CrHfN (P4/nmm) / DFT (r2SCAN) / CIELAB lightness 75 / a* (CIELAB colour) -1 / CIE 1976 b* coordinate 2 / C* (CIELAB color) 2
Cs₂HgF₆ (P6₃mc, no. 186) / DFT (r2SCAN) / convex hull distance ΔE_hull 0.0 meV per atom / cohesive energy 2.81 eV atom⁻¹ / density 5.29 g cm⁻³ / formation energy with SOC -2.037 eV atom⁻¹
C12H9BrClN3O3 (Cc) / r2SCAN+rVV10 / average Bader charge of C 0.32 e / average Bader charge of H 0.09 e / average Bader charge of O -0.74 e / average Bader charge of N -0.75 e / average Bader charge of Br 0.09 e / average Bader charge of Cl -0.22 e
Sr₃YSn₆ (R3̄c, no. 167) / DFT (r2SCAN) / principal component of the electric field gradient at the tin site 10.2 ×10²¹ V/m² / quadrupole asymmetry parameter for tin 0.50
CuAuTe₂Se₂ (P2/c, no. 13) / DFT (r2SCAN) / E_form -0.09 eV atom⁻¹
KSb₄O₆I (P6/mmm, no. 191), 121Sb Mössbauer spectrum / DFT (r2SCAN) / Sb IS vs. InSb -2.24 mm/s / quadrupolar coupling constant at the Sb nucleus 13.44 mm/s / principal component of the electric field gradient at the antimony site -30.6 ×10²¹ V/m² / quadrupole asymmetry parameter for antimony 0.00
CaBiTaO₆ (P3̄1c, no. 163) / DFT (r2SCAN) / volume 14.1 A^3/atom
ZrAl₂Si (Cmcm, no. 63) / DFT (r2SCAN) / resistivity × MFP, worst axis 33.8 ×10⁻¹⁶ Ω m²
NiPS (Pmn2₁, no. 31) / DFT (r2SCAN) / average interband contribution to Im(ε) in the 800–2500 nm range 25
Ba₅Ge₂Si (I4/mcm, no. 140) / DFT (r2SCAN) / volume 38.0 A^3/atom
Sr3Te4O11 (P-1) / DFT (r2SCAN) / elastic constant C44 19.3 GPa / elastic constant C55 22.3 GPa / elastic constant C66 27.0 GPa / elastic constant C14 2.7 GPa / elastic constant C15 7.7 GPa / elastic constant C16 -8.4 GPa
Mg₂PdBi (Pmma, no. 51) / DFT (r2SCAN) / average Bader charge of Mg 1.51 e / average Bader charge of Pd -2.14 e / average Bader charge of Bi -0.88 e
ScNbRh₆ (P6̄m2, no. 187) / DFT (r2SCAN) / unscreened Drude ħω_p 5.02 eV / smallest eigenvalue of the unscreened plasma frequency tensor 4.93 eV / first (lowest) plasmon energy 10.28 eV / solar absorptivity of the opaque material 36 % / VLT (10 nm film) 10 % / hyperbolic window width 0.00 eV
Ba2Sr2Pd (P4/mmm) / DFT (r2SCAN) / imaginary part of the interband dielectric function at 0.5 eV 36 / imaginary part of the interband dielectric function at 0.75 eV 33 / imaginary part of the interband dielectric function at 1 eV 26 / imaginary part of the interband dielectric function at 1.25 eV 17 / imaginary part of the interband dielectric function at 1.5 eV 16 / imaginary part of the interband dielectric function at 2 eV 6.1
Y₆SbTe₂Se₃ (C2/m, no. 12) / r2SCAN+rVV10 / imaginary part of the interband dielectric function at 0.5 eV 45 / imaginary part of the interband dielectric function at 0.75 eV 25 / imaginary part of the interband dielectric function at 1 eV 12 / imaginary part of the interband dielectric function at 1.25 eV 22 / imaginary part of the interband dielectric function at 1.5 eV 9.4 / imaginary part of the interband dielectric function at 2 eV 4.8
PbCm₂Br₂ (P3̄m1, no. 164) / r2SCAN+rVV10 / closest curium–bromine separation 3.03 Å / nearest-neighbour Pb–Cm separation 3.11 Å
Y₄CuGa₁₂ (Im3̄m, no. 229) / DFT (r2SCAN) / average Bader charge of Y 1.54 e / average Bader charge of Cu -0.32 e / average Bader charge of Ga -0.49 e
CaMn₂(PO₄)₂ (C2/c, no. 15) / r2SCAN+U / mean Ca Bader volume 12.4 Å³ / mean Mn Bader volume 11.1 Å³ / mean P Bader volume 2.8 Å³ / mean O Bader volume 15.7 Å³
γ-manganese(IV) oxide (C2/m, no. 12) / r2SCAN+U / density of states effective mass for electrons 0.62 m0 / effective conduction band density of states (300 K) 1.2e+19 cm⁻³ / energy separation to the next conduction band of the same spin 0.83 eV / separation between Ec↑ and Ec↓ 0.31 eV / effective mass of holes 3.1 m0 / density-of-states mass md* for holes 2.7 m0
olivine lithium zinc chloride / DFT (r2SCAN) / hole effective mass along [100] 2.3 m0 / b-axis hole effective mass 3.0 m0 / effective mass of holes in the c direction 4.7 m0
Y₆ZnTe₃S₂ (C2/m, no. 12) / r2SCAN+rVV10 / volume 25.6 A^3/atom
Sr₃Pd₂Au₂Si₄ (Immm, no. 71) / DFT (r2SCAN) / Sr 4d contribution to N(EF) in states per eV per Sr atom 0.52 / Pd 4d contribution to N(EF) in states per eV per Pd atom 0.31 / Au 5d contribution to N(EF) in states per eV per Au atom 0.090 / Si 3p contribution to N(EF) in states per eV per Si atom 0.55
Ra₃HgNb₂O₉ (P3̄m1, no. 164) / hybrid DFT (HSE06) / calculated direct gap Eg^dir 4.38 eV / calculated Eg (with SOC) 4.22 eV / calculated smallest direct gap including spin–orbit coupling (SOC) 4.29 eV
Sr₄Ca₄Mn₇TiO₂₄ (Cm, no. 8) / r2SCAN+U / density of states effective mass for electrons 1.7 m0 / effective conduction band density of states (300 K) 5.7e+19 cm⁻³ / energy separation to the next conduction band of the same spin 0.00 eV / separation between Ec↑ and Ec↓ 0.00 eV / effective mass of holes 1.7 m0 / density-of-states mass md* for holes 2.4 m0
Ni2ZnSi (P4/mmm) / DFT (r2SCAN) / first-neighbor distance r(Ni–Si) 2.34 Å / first-neighbor distance r(Ni–Zn) 2.58 Å
SrSb2Se4 (Cmcm) / r2SCAN+rVV10 / principal component of the electric field gradient at the strontium site 4.94 ×10²¹ V/m² / quadrupole asymmetry parameter for strontium 0.23 / magnitude of CQ(Sr) 36.4 MHz / highest nuclear quadrupole resonance frequency of strontium 6.05 MHz / principal component of the electric field gradient at the antimony site -4.44 ×10²¹ V/m² / quadrupole asymmetry parameter for antimony 0.14
alpha-Cs3Sb2Cl9 (P-3m1) / r2SCAN+rVV10 / rigidity modulus 8.5 GPa / Young's modulus 21.5 GPa / Poisson's ratio 0.27 / density 3.55 g cm⁻³ / K 15.5 GPa / universal elastic anisotropy (AU) 0.12
NaLi₂USe₄ (I4/mmm, no. 139) / DFT (r2SCAN) / convex hull distance ΔE_hull 37 meV per atom / cohesive energy 3.88 eV atom⁻¹ / density 5.39 g cm⁻³ / formation energy with SOC -1.410 eV atom⁻¹
C₂H₅Li₂NO₆S (Pna2₁, no. 33) / r2SCAN+rVV10 / hydrogen 1s occupation number per atom 0.5 / occupied H 1s band center relative to the valence band maximum -5.82 eV / sulfur 3p occupation number per atom 1.2 / occupied S 3p band center relative to the valence band maximum -6.13 eV
YZn3 (Cmcm) / DFT (r2SCAN) / E_form -0.41 eV atom⁻¹ [lab value: YZn3 (Pnma): formation enthalpy = -158.2 kJ/mol (powder, 298 K, zinc vapour pressure by dew point)]
MgCuH₃ (Ama2, no. 40) / hybrid DFT (HSE06) / calculated direct gap Eg^dir 3.16 eV / calculated Eg (with SOC) 2.10 eV
C₁₃H₉ClFNO (Cc, no. 9) / r2SCAN+rVV10 / magnitude of CQ(N) 3.44 MHz / highest nuclear quadrupole resonance frequency of nitrogen 2.91 MHz / principal component of the electric field gradient at the chlorine site 36.1 ×10²¹ V/m² / quadrupole asymmetry parameter for chlorine 0.14 / magnitude of CQ(Cl) 71.4 MHz / highest nuclear quadrupole resonance frequency of chlorine 35.8 MHz